Calculated properties

## phenakite (Be₂SiO₄), using the r²SCAN-relaxed structure
RPA results
cohesive energy: 6.04 eV per atom

## ferroelectric LiNbO3 in R3c
r2SCAN+rVV10 results
computed band gap: 4.0 eV
observed: band gap = 4.0 eV (approximate value)

## B1 RbCl
r2SCAN results
formation energy: -2.2 eV/atom
observed: formation enthalpy = -435.4 kJ/mol (B1, 298.15 K)

## hawleyite (CdS)
r2SCAN0 results
elastic constant C33: 77.2 GPa
elastic constant C44: 27.3 GPa
elastic constant C66: 27.3 GPa

## omeiite (OsAs₂)
optB88-vdW results
computed least direct gap: 0.87 eV

## rock-salt RbI in Fm-3m
HSE06 results
isotropic shear modulus: 5.10 GPa
isotropic Young's modulus: 13.0 GPa
isotropic Poisson's ratio: 0.280
elastic constant C11: 23.2 GPa
elastic constant C12: 3.2 GPa
elastic constant C13: 3.2 GPa
observed: shear modulus = 5.02 GPa (rock salt, 300 K, Hill average of measured single-crystal constants, ultrasonic pulse), Young's modulus = 13 GPa (polycrystal, 298 K), Poisson's ratio = 0.304 (NaCl structure, polycrystal, 298 K, Voigt-Reuss-Hill average of single-crystal constants, from single-crystal elastic constants), C11 = 25.73 GPa (NaCl type, single crystal, 298 K), C12 = 3.7 GPa (NaCl structure, single crystal, 298 K, adiabatic, ultrasonic)

## Ni2MnIn in Fm-3m
revPBE+D3 results
remark: D3 may have made this false
spin moment of Ni: 0.36 μB
spin moment of Mn: 3.48 μB
observed: ordered moment = 0.2 μB (for Ni, 50 K, neutron powder diffraction), ordered moment = 3.7 μB (for Mn, 15 K, XMCD)

## YNiSi₃ in Cmmm, no. 65
BLYP results
formation energy: -0.5 eV/atom